Calculated properties

According to PBE+D3(BJ), PtSeTe (space group P3m1, No. 156) (under 2 GPa pressure) has a total density of states (TDOS) at EF of 0.356 states/eV per atom. At the LDA (VWN) level, PtSnTe4 (space group C2/m, No. 12) shows a total density of states (TDOS) at EF of 0.433 states/eV per atom. At the GGA-PBE level, NbY (space group P-6m2, No. 187) shows a total density of states (TDOS) at EF of 1.172 states/eV per atom and an average band velocity magnitude at EF of 2.725 10⁵ m/s. At the GGA-PBEsol level, hcp Ni (initially HCP) shows a total density of states (TDOS) at EF of 2.117 states/eV per atom, an average band velocity magnitude at EF of 2.088 10⁵ m/s, a spin polarisation in the vicinity of the Fermi level of -84.69 %, a maximum site-projected spin moment of 0.612 μB and an energy relative to fcc of 26.44 meV per atom. In experiments on Ni (Fm-3m), the ordered moment is 0.6 μB (for Ni, reduced to saturation at 0 K). According to GGA-PBE, ordered Ta0.75Nb0.25C (space group Pm-3m, No. 221) (+1.6% equibiaxial strain in (001)) has a total density of states (TDOS) at EF of 0.349 states/eV per atom and an avg. in-plane stress (+ = tension) of 9.762 GPa. At the PW91 level, Cd4N (space group Pm-3m, No. 221) shows a total density of states (TDOS) at EF of 0.568 states/eV per atom. According to LDA, NiTi (space group P4/nmm, No. 129) (+1% equibiaxial strain in (001)) has a total density of states (TDOS) at EF of 1.131 states/eV per atom, an average band velocity magnitude at EF of 2.231 10⁵ m/s, an E_strain of 1.966 meV per atom and an avg. in-plane stress (+ = tension) of 2.441 GPa. At the GFN1-xTB (tight binding) level, CSi3 (space group P-4m2, No. 115) (under 6 GPa pressure) shows a total density of states (TDOS) at EF of 0.109 states/eV per atom. At the r2SCAN+rVV10 level, MoTiSe4 (space group P-6m2, No. 187) (under 6 GPa pressure) shows a total density of states (TDOS) at EF of 0.252 states/eV per atom. According to rVV10, SnCl3 (space group P-31m) has a total density of states (TDOS) at EF of 1.125 states/eV per atom. At the GGA-PBEsol level, CoNi2Si6 (space group Immm) (-0.75% biaxial strain in the (001) plane) shows a total density of states (TDOS) at EF of 0.140 states/eV per atom, an E_strain of 1.535 meV per atom and an avg. in-plane stress (+ = tension) of -2.530 GPa. According to r²SCAN, RuZrSr2O6 (space group P4/mmm, No. 123) has a total density of states (TDOS) at EF of 0.243 states/eV per atom, a spin polarisation in the vicinity of the Fermi level of -90.17 % and a maximum site-projected spin moment of 1.186 μB. At the GGA-PBEsol level, ordered Ta0.5Nb0.5C (space group P3m1, No. 156) (in the TaNbN2 lattice) shows a total density of states (TDOS) at EF of 0.632 states/eV per atom and an average band velocity magnitude at EF of 4.136 10⁵ m/s. At the r²SCAN level, Co2LaB2 (space group I4/mmm, No. 139) shows a total density of states (TDOS) at EF of 0.402 states/eV per atom. At the GGA-PBEsol level, TaWCN (space group Cm) shows a total density of states (TDOS) at EF of 0.094 states/eV per atom. At the r²SCAN level, Bi2HfSrSb4 (space group P4/mmm, No. 123) shows a total density of states (TDOS) at EF of 0.690 states/eV per atom. At the PBE+D3(BJ) level, AlIn2Te2S2 (space group P3m1, No. 156) (under 1.5 GPa pressure) shows a total density of states (TDOS) at EF of 0.437 states/eV per atom. At the GGA-PBEsol level, CdAuP3 (space group C2/m) (-2% biaxial strain in the (010) plane) shows a total density of states (TDOS) at EF of 0.226 states/eV per atom, an E_strain of 5.673 meV per atom and an avg. in-plane stress (+ = tension) of -2.269 GPa. At the RPBE level, ordered NiGe0.5Si0.5 (space group P21/m, No. 11) shows a total density of states (TDOS) at EF of 0.268 states/eV per atom. At the GGA-PBE level, TaGe (space group P63/mmc) (at 4.5 GPa) shows a total density of states (TDOS) at EF of 0.497 states/eV per atom. According to rSCAN, HfSiN2 (space group P-6m2) has a total density of states (TDOS) at EF of 0.057 states/eV per atom. According to r²SCAN, awaruite (FeNi3) (-4.5% biaxial (001) strain at constant perpendicular cell length) has a total density of states (TDOS) at EF of 0.594 states/eV per atom, an average band velocity magnitude at EF of 4.050 10⁵ m/s, a spin polarisation in the vicinity of the Fermi level of -60.86 %, a maximum site-projected spin moment of 3.052 μB, an E_strain of 73.95 meV per atom and an avg. in-plane stress (+ = tension) of -27.30 GPa. As measured, unstrained FeNi3 (Cu3Au type, Pm-3m) has an ordered moment of 2.99 μB (for Fe, ordered state). At the AM05 level, SnGe (space group F-43m) (at 4.5 GPa) shows a total density of states (TDOS) at EF of 0.017 states/eV per atom. At the SCAN level, CoFeMn2 (space group P4/mmm, No. 123) (uniaxial strain ∥ [001]: +1%) shows a total density of states (TDOS) at EF of 0.474 states/eV per atom, an average band velocity magnitude at EF of 3.615 10⁵ m/s, a spin polarisation in the vicinity of the Fermi level of 69.41 % and a maximum site-projected spin moment of 2.982 μB.